DFT results

K2NiF4-type PbBa2O4
functional: DFT-r2SCAN
remark: doubtful: two programs disagree under PBEsol
birefringence (ne − no): 0.025

tetragonal Al2Ni4TiSc (P4/mmm)
functional: MACE-MPA-0 (machine-learned potential)
remark: without LO-TO splitting
maximum zone-center phonon frequency (no LO-TO splitting): 319 cm-1

CsAg2ScP2O8 (P-3m1)
functional: DFT-PBEsol
second-order elastic constant C33: 91.59 GPa
second-order elastic constant C44: 44.55 GPa
Poisson's ratio (Voigt–Reuss–Hill average): 0.304
longitudinal wave speed cL in a polycrystal: 5.116 km s⁻¹
transverse sound velocity vt of the polycrystalline aggregate: 2.714 km s⁻¹
Debye temperature derived from elastic moduli: 378.8 K

Al4PAs2Sb (P-42m), -1.2% uniaxial strain along [110]
functional: GAM
computed energy band gap: 0.96 eV

NiSi (Pmmn)
functional: SCAN
electronic DOS in a window of about ±0.2 eV centered on the Fermi energy: 0.254 states/eV per atom
average band velocity magnitude at EF: 6.122 10⁵ m/s

rhombohedral SnPb4Se3Te2 (R3m)
functional: PET-OMat-S (machine-learned potential)
lowest ω_opt(Γ) (< 0 if imaginary): -25.16 cm-1

Sc2In2S (R-3m)
functional: DFT-PBEsol
E_form: -0.97 eV atom⁻¹

monoclinic GaMnP2O8 (C2)
functional: DFT-PBEsol
Voigt–Reuss–Hill shear modulus: 24.73 GPa
Young's modulus E in the Hill approximation: 55.04 GPa
maximum spin magnetic moment on a single atom: 3.195 μB
Poisson's ratio (Voigt–Reuss–Hill average): 0.113
longitudinal wave speed cL in a polycrystal: 4.230 km s⁻¹
transverse sound velocity vt of the polycrystalline aggregate: 2.794 km s⁻¹

cubic SnPdZr (F-43m), (111) biaxial strain, ε = +1%
functional: optB88-vdW
computed Eg (direct): 0.890 eV

Sn3Si3GeC3 (Cm)
functional: DFT-r2SCAN
mean nearest-neighbour (NN) separation for silicon: 2.010 Å
mean nearest-neighbour (NN) separation for germanium: 2.026 Å

monoclinic wolframite NbScO4, (001) biaxial strain, ε = +3%
functional: DFT-HSE06
computed energy band gap: 5.08 eV
experiment: NbScO4 (P2/c): optical gap = 4.8 eV (from a fit with excitons, not a Tauc plot, at room temperature, by diffuse reflectance, on a powder)

TlPF6 (R-3m)
functional: DD-r2SCANH
computed Eg (direct): 9.818 eV